Calculated properties

## LaYAs2Te2 (Pmc21), 1 + 1 superlattice
GGA-PBEsol results
ΔEf: -1.23 eV atom⁻¹

## L12 GaPt₃
r²SCAN results
ΔEf: -0.46 eV atom⁻¹
observed: formation enthalpy = -165 kJ/mol (powder, direct synthesis calorimetry at 1373 K)

## Y₃PTe₂ (P3̄m1)
GGA-PBEsol results
ΔEf: -1.53 eV atom⁻¹

## ordered Ba₀.₅Sr₀.₅At₂ (P3̄m1), 2/2 superlattice
PET-MAD-S 1.6+D3(BJ) (machine-learned potential) results
ΔEf: -1.80 eV atom⁻¹

## Pt₈CeLa (P4/mmm), 1/1 superlattice
LDA+SOC results
ΔEf: -0.47 eV atom⁻¹

## FeV₂ (I4/mmm)
r²SCAN results
remark: doubtful
ΔEf: -0.08 eV atom⁻¹

## RhNiW (C2/m), 2/2 superlattice
r²SCAN results
ΔEf: -0.10 eV atom⁻¹

## epsilon-triiron nitride
MACE-MPA-0 (machine-learned potential) results
ΔEf: -0.08 eV atom⁻¹

## AlTiNa₂Te₄ (P3̄m1), 1/1 superlattice
MACE-MPA-0 (machine-learned potential) results
ΔEf: -0.72 eV atom⁻¹

## LaAg2AlPb (I4mm), 1 + 1 superlattice
PET-OMat-S (machine-learned potential) results
ΔEf: -0.32 eV atom⁻¹

## CdPdPtSc (I4̄m2)
r²SCAN results
ΔEf: -0.86 eV atom⁻¹

## ordered Hf₁.₅Zr₁.₅N (R32), 1/1 superlattice
GGA-PBEsol results
ΔEf: -1.05 eV atom⁻¹

## AgLaO₃ (Ama2)
r²SCAN results
ΔEf: -2.05 eV atom⁻¹

## PbPdY₂ (P2₁/m)
r²SCAN results
ΔEf: -0.84 eV atom⁻¹

## Hf2GaC (R-3m)
HSE results
ΔEf: -0.84 eV atom⁻¹

## Ru₃Ir₃Nb₂ (P3̄m1), 2/2 superlattice
GGA-PBEsol results
ΔEf: -0.37 eV atom⁻¹

## NiCo (P4/nmm)
r²SCAN results
ΔEf: -0.01 eV atom⁻¹

## cubic NbSrO₃
vdW-DF-cx results
remark: doubtful: it includes the strain energy of another functional's geometry
ΔEf: -3.16 eV atom⁻¹

## K2AlRhSeS3 (Cm), 1 + 1 superlattice
r²SCAN results
ΔEf: -1.14 eV atom⁻¹

## paramontroseite VO2 (Pnma)
HSE results
remark: doubtful: it includes the strain energy of another functional's geometry
ΔEf: -2.50 eV atom⁻¹
observed: VO2 (distorted TiO2 type, P21/c): formation enthalpy = -718 kJ/mol

## AgCuAuI2Br2 (C2), 1 + 1 superlattice
PBEsol+D3(BJ) results
remark: doubtful: it includes the strain energy of another functional's geometry
ΔEf: -0.29 eV atom⁻¹

## GaNiRuLi (F4̄3m)
GGA-PBEsol results
ΔEf: -0.14 eV atom⁻¹

## Mn4Co2SnSi (P-4m2), 1 + 1 superlattice
MACE-MPA-0 (machine-learned potential) results
ΔEf: -0.15 eV atom⁻¹

## RhIrGe₂ (P2₁/c), 2/2 superlattice
PET-MAD-S 1.6 (machine-learned potential) results
ΔEf: -0.45 eV atom⁻¹

## GaFe₂Ge (Fm3̄m)
GGA-PBEsol results
ΔEf: -0.13 eV atom⁻¹

## GaNi₄FeMnSi (P4/mmm), 1/1 superlattice
GGA-PBEsol results
ΔEf: -0.32 eV atom⁻¹

## Co₃Ir (Imm2)
SevenNet-0 (machine-learned potential) results
ΔEf: 0.04 eV atom⁻¹

## Ga₂AuCuLa (I4̄m2)
HSE results
ΔEf: -0.61 eV atom⁻¹

## Mo₂B₃ (Cmcm)
r²SCAN results
remark: doubtful: it includes the strain energy of another functional's geometry
ΔEf: -0.38 eV atom⁻¹

## scheelite-type strontium molybdate(VI) (I4₁/a)
r²SCAN results
ΔEf: -2.81 eV atom⁻¹
observed: formation enthalpy = -370 kcal/mol (298 K)

## HgAsP (Pbcm), 2/2 superlattice
GGA-PBEsol results
remark: doubtful: the k-mesh, or the interpolation on it, may be too coarse
ΔEf: 0.05 eV atom⁻¹

## BiCu₂Ca₂Sb (P4̄m2), 2/2 superlattice
r²SCAN results
ΔEf: -0.64 eV atom⁻¹